Calculated properties

With HSE06+D3, we obtain for monoclinic InSe (C2/m) a calculated band gap of 1.3 eV. When InSe (phase not stated) is measured, the band gap is 1.23 eV (single crystal, 298 K, indirect).

Calculations on LaBiTe3 (R3m) with HSE06 yield a calculated band gap of 1.3 eV.

Calculations on BiCuVO5 (P212121) with HSE06 yield a calculated band gap of 3.0 eV.

Calculations on NaBa2La2AsS4 (C2/m) with r²SCAN yield a calculated band gap of 1.0 eV.

With HSE06, we obtain for GeSb2Te4 (R3m) (remark: without spin-orbit coupling) a calculated band gap of 0.4 eV.

With DD-r2SCANH, we obtain for Sc4Ti3O12 (R3m) a calculated band gap of 4.6 eV.

Calculations on Ga16W2O24Se3S (Pm) with HSE06+D3 yield a calculated band gap of 2.2 eV.

Calculations on CdI2-type SiS2 (P-3m1) with HSE06+D3 yield a calculated band gap of 2.2 eV.

With HSE06+D3, we obtain for Cu2S (P63/mmc) a calculated band gap of 0.0 eV. Experiment gives it a band gap of 1.2 eV (hexagonal, p-type).

With HSE06, we obtain for Cd2AsI (Pmn21) a calculated band gap of 0.5 eV.

With HSE06, we obtain for Ca2V2O7 (P-1) a calculated band gap of 4.7 eV. As measured, Ca2V2O7 (P-1) has a band gap of 2.67 eV (powder, UV-visible absorption edge).

Calculations on Tl2AgAl3Si3O12 (Cc) with DD-RSH-CAM with spin-orbit coupling yield a calculated band gap of 6.4 eV.

Calculations on ordered Ge0.25Si0.75C (P-4m2) with r²SCAN yield a calculated band gap of 1.7 eV.

Calculations on gamma-Bi2MoO6 with HSE06 yield a calculated band gap of 3.2 eV. Experiment gives it a band gap of 2.68 eV (powder, UV-visible absorption edge).

With HSE06, we obtain for Li4PbTe3 (R-3m) a calculated band gap of 2.4 eV.

Calculations on NiOsTe4 (P21/c) with PBEsol yield a calculated band gap of 0.0 eV.

With HSE06, we obtain for Pd2HfSe2S4 (P-3m1) a calculated band gap of 0.8 eV.

With DD-RSH-CAM with spin-orbit coupling, we obtain for InNbO3 (R3m) a calculated band gap of 1.4 eV.

With r²SCAN, we obtain for Ti2InC (P63/mmc) a calculated band gap of 0.0 eV. As measured, Ti2InC (P63/mmc) has a band gap of 0 eV (a metal, no gap).

With r2SCAN+rVV10, we obtain for ordered InAs0.125P0.875 (F-43m) a calculated band gap of 0.9 eV.

Calculations on Hf7C5Cl4 (P-3m1) with r²SCAN yield a calculated band gap of 0.0 eV.

With DD-r2SCANH with spin-orbit coupling, we obtain for Li10Au3Zn4GaAl2As10 (C222) a calculated band gap of 0.9 eV.

With r2SCAN+rVV10, we obtain for Se8S (P2/c) a calculated band gap of 1.0 eV.

Calculations on Cs8NaYZr3As8 (P222) with r²SCAN yield a calculated band gap of 0.9 eV.

Calculations on Co2Al4O9 (P-3c1) with r²SCAN yield a calculated band gap of 2.2 eV.

Calculations on LaGdCuTiO6 (P1) with r2SCAN+U yield a calculated band gap of 1.7 eV.

Calculations on andalusite-type Al2GeO5 with HSE06 yield a calculated band gap of 5.7 eV.

Calculations on Mg2AuAlO4 (P2/m) with HSE06 yield a calculated band gap of 2.2 eV.

Calculations on La4Ti3O12 (P31c) with r2SCANh yield a calculated band gap of 4.3 eV. Measurements on La4Ti3O12 (R-3) find an optical gap of 3.9 eV (at an unstated temperature, from a diffuse-reflectance Tauc plot, on a powder).

Calculations on TlNbSe3 (P212121) with HSE06 yield a calculated band gap of 0.6 eV.

With HSE06, we obtain for HgCdAs4 (C2221) a calculated band gap of 0.6 eV.

With HSE06, we obtain for Ba4Ca2Sn9O24 (C2/m) a calculated band gap of 3.9 eV.